First-principles data

At the HSE06 level, AgMg2AlS4 in #82 shows a calculated E_g^dir of 3.54 eV.
At the HSE06 level, Lu3O4Cl in #8 shows a calculated E_g^dir of 5.31 eV and a crystal density of 8.63 g/cc.
At the r²SCAN level, AlZrSe3 in #14 shows a net magnetization of 0.00 Bohr magnetons per atom.
At the r²SCAN+D4 level, Ge3Te2Se in #8 shows a formation energy from the elements of -0.09 eV per atom.
At the r²SCAN+rVV10 level, KMnCrTe2 in P42/mmc shows a net magnetization of 0.00 Bohr magnetons per atom.
At the PBE level, KHfH5 in P4/n shows a formation energy from the elements of -0.33 eV per atom.
According to r²SCAN, V2BeP in #31 has a net magnetization of 0.00 Bohr magnetons per atom.
At the r²SCAN level, BaGe2S4 in C2/m shows a net magnetization of 0.00 Bohr magnetons per atom.
At the HSE06 level, AgO in P21/c shows a calculated E_g of 1.07 eV. As measured, AgO (P21/c) has a band gap of 1.1 eV (upper end of a quoted experimental range).
According to r²SCAN, Li8Fe3Pd9 in #47 has a crystal density of 7.30 g/cc, an energy relative to the most stable decomposition products of 41 meV atom⁻¹, an E_coh of 3.48 eV per atom and a D(E_F) of 0.31 per eV per atom.
At the r²SCAN level, NaBiF4 in P-6 shows a formation energy from the elements of -2.75 eV per atom.
According to r²SCAN+rVV10, Zn2BeMoN4 in #82 has a crystal density of 5.62 g/cc, an energy relative to the most stable decomposition products of 25 meV atom⁻¹ and an E_coh of 4.62 eV per atom.